Calculated properties

Compound	Space group	Method	Volume per atom [A^3/atom]	measured
Sc$_{5}$As$_{4}$Se	I4/m	HISS	20.3	-
strontium hydride iodide	P4/nmm	r2SCAN+D3(BJ)	26.1	volume = 26.91 Å³/atom (diffraction)
GaCo$_{3}$Y$_{4}$	Pmm2	GGA-PBEsol	20.3	-
AlGa$_{2}$P$_{3}$	C222	HSE	20.4	-
Bi$_{2}$Ca$_{2}$SbPO$_{8}$	Cm	r²SCAN	17.2	-
rhombohedral bismuth iodide	-	r2SCAN+D3(BJ)	43.6	volume = 42.23 Å³/atom (diffraction)
MgBeHg6S8	F-43m	GGA-PBEsol	23.4	-
AgCoLa$_{2}$	P2$_{1}$/m	MACE-MPA-0 (machine-learned potential)	25.6	-
Hf5Zn	Cmmm	GGA-PBEsol	20.1	-
Ir$_{2}$SrGe$_{2}$	I4/mmm	r²SCAN	19.1	-
Ni$_{5}$V$_{4}$	I4/mmm	PET-OMat-S (machine-learned potential)	11.8	-
Ta$_{2}$PtTe$_{6}$	P-1	r2SCAN+D3(BJ)	27.1	-
BiInRb$_{2}$Br$_{6}$	R3	HSE	41.4	-
ScLaO$_{2}$Se	Cmcm	GGA-PBEsol	17.5	-
Pd$_{2}$SrP$_{4}$	I4/mmm	HSE	19.3	-
CuAuBa$_{2}$	Amm2	GGA-PBEsol	31.4	-
BiIn$_{2}$Se	C2/m	HSE	27.8	-
Hg$_{3}$Cs$_{2}$Ge$_{2}$S$_{8}$	P-1	GGA-PBEsol	27.8	-
CdZn$_{3}$Mg$_{2}$Se$_{4}$Te$_{2}$	Cm	DFT-LDA	25.6	-
Cu$_{4}$C$_{4}$N$_{4}$Se$_{3}$S	R3m	GGA-PBEsol	18.5	-
Pb3CdSnS5	R3m	GGA-PBEsol	24.0	-
ZrHfO	P3m1	SevenNet-0 (machine-learned potential)	15.1	-
Zn$_{3}$CuNb$_{2}$	P6$_{3}$/mmc	r2SCAN+rVV10	14.3	-
InLi$_{2}$SbSe$_{4}$	I-4m2	GGA-PBEsol	21.7	-